Within DFT (PBE), a (100) film of AgIn (about 12 Å thick ({101} on the underlying tetragonal axes), with Al for the outermost In) is found to have an average nearest-neighbour interatomic distance of 2.867 Å, a thickness between the outermost atoms of 9.669 Å and a substituent–host NN distance in the slab of 2.846 Å.

Within rev-vdW-DF2, an ultrathin sheet of Sn2SSe3 (Pm, monoclinic) (2-layer) is found to have a direction-averaged hole mass mh (harmonic mean) of 0.417 mₑ.

A silicon dopant on an aluminum site (site 2 of 3) in Al5Ni2 (R-3m, rhombohedral) (1/20 substitution) was studied in DFT (PBEsol), where its cell length a equals 2.812 Å, its lattice constant c equals 42.43 Å and its atomic volume change ΔΩ/Ω0 equals -0.614 %.

a Bi2Ca4O(100) slab (I4/mmm, tetragonal) (7.0 Å slab) was studied in DFT (PBEsol), where its WF equals 3.55 eV.

Within optB88-vdW, an ultrathin sheet of silver nitrite (AgNO2) (Imm2, orthorhombic) (3-layer) is found to have an IP of 6.58 eV.

The (001) surface plane of elemental silver (Ag) (8.0 Å slab) was studied in r2SCAN meta-GGA, where its calculated energy band gap equals 0.00 eV. Experiment gives bulk Ag (Fm-3m) a band gap of 0 eV (a metal, no gap).

Within PET-MAD-S 1.6 (machine-learned potential), a magnesium dopant on an indium site (site 2 of 3) in AlInPAs (Pm, monoclinic) (1/6 substitution) is found to have a ΔE_sub of -0.09 eV.

Cd2Mg4SSe2Te3 (Cm, monoclinic) was studied in PBE+D3(BJ), where its ΔEf equals -0.83 eV per atom.

Within BLYP, a CuCoSi4(11-20) slab (R-3m, rhombohedral) (5.8 Å slab) is found to have a WF of 4.47 eV.

a WTeO6(10-10) slab (R-3, rhombohedral) (4.4 Å slab) was studied in DFT (PBE) (remark: doubtful: it includes the strain energy of another functional's geometry), where its surface energy equals 0.49 J m-2.

a Na3As-type rubidium antimonide(0001) slab (5.6 Å slab) was studied in PW91 (remark: doubtful: it includes the strain energy of another functional's geometry), where its surface energy equals 0.23 J m-2.

Within DFT (PBE), an ultrathin sheet of FeMgClI2Br (remark: doubtful: it includes the strain energy of another functional's geometry) is found to have an E_mix (reference: MgFeClBr3 and MgFeClI3 sheets of the same type) of 1.157 meV/atom.

A neutral selenium-on-gallium antisite defect (site 2 of 2) in 3R-gallium(II) selenide (28-site supercell, μ_Se at the Se-rich limit) was studied in PBE+D3 (remark: doubtful: it includes the strain energy of another functional's geometry), where its ΔEf equals 1.59 eV.

A silver dopant on a cadmium site in cadmium diarsenide (CdAs2) (I4122, tetragonal) (1/8 substitution) was studied in rVV10, where its calculated energy separation between the highest filled and lowest empty states equals 0.000 eV.

Zn6Cd2SeS5Te2 (Cmm2, orthorhombic) was studied in DFT (PBE), where its average electron effective mass equals 0.11 mₑ.

Within DFT (PBE), a neutral tungsten-on-germanium antisite defect in WGeSi (I4mm, tetragonal) (27-atom simulation cell) is found to have a DOS near EF (about ±0.4 eV) of 0.325 states/eV per atom.